ordered Cd₀.₅Zn₀.₅Se (space group P4̄m2) by GW (G0W0 from PBE) → theoretical band gap 1.6 eV [lab value: Cd0.5Zn0.5Se (alloy, F-43m): band gap = 2.1 eV (experimental value quoted from Adachi's 2009 compilation)]
zinc-blende CdSe (space group F-43m) by HSE06@PBE → theoretical band gap 1.4 eV [lab value: band gap = 1.7 eV (zincblende, 300 K)]
KTaO3 (space group Pm-3m) by LDA → theoretical band gap 2.1 eV [lab value: band gap = 3.5 eV (perovskite, approximate)]
ordered Mg₀.₅Zn₀.₅O (space group P3m1), -0.75% biaxial strain in the (0001) plane by HSE06@PBE → theoretical band gap 3.6 eV [lab value: Mg0.5Zn0.5O (alloy): band gap = 4.5 eV (film)]
C14 ScOs₂ by r2SCAN → theoretical band gap 0.0 eV [lab value: band gap = 0 eV (a metal, no gap)]
rhombohedral aluminum trifluoride, at 5 GPa by HSE06 → theoretical band gap 10.8 eV [lab value: AlF3 (R-3c) at ambient pressure: band gap = 11.0 eV (approximate value)]
dibarium nitride (Ba₂N) (space group R3̄m), -2.4% biaxial strain in the (0001) plane by r2SCAN → theoretical band gap 0.0 eV [lab value: unstrained Ba2N (R-3m): band gap = 0 eV (metallic, no gap)]
Ga₂AlN₃ (space group P3m1) by B3LYP → theoretical band gap 4.1 eV [lab value: Ga2AlN3 (alloy, P63mc): band gap = 4.09 eV (film, photoluminescence peak)]